Simulation summary

When zinc-blende GaN (F-43m) is calculated with LDA, the volume is 11 Å³ per atom. When GaN (P63mc) is measured, the volume is 11.52 Å³/atom (diffraction). When NbTa2C3 (P-3m1) is calculated with PBE, the volume is 11 Å³ per atom. We ran PBEsol on Rh2As (Fm-3m) and found that its volume is 15 Å³ per atom. When Nb (Fm3̄m, cubic) is calculated with AM05, the volume is 18 Å³ per atom. Measurements on Nb (Im-3m) find a volume of 17.98 Å³/atom (diffraction). We ran PBEsol on rock-salt GeS (Fm3̄m, cubic) and found that its volume is 19 Å³ per atom. When GeS (Pnma) is measured, the volume is 20.48 Å³/atom (diffraction). When Ga₅AlN₅P (P3m1, trigonal) is calculated with PBE, the volume is 13 Å³ per atom. We ran PBE on Li3Ga2 (R-3m) and found that its volume is 15 Å³ per atom. When it is measured, the volume is 15.30 Å³/atom (diffraction). We ran PBE on anatase (TiO₂) and found that its volume is 12 Å³ per atom. As measured, TiO2 (I41/amd) has a volume of 11.37 Å³/atom (298 K, diffraction).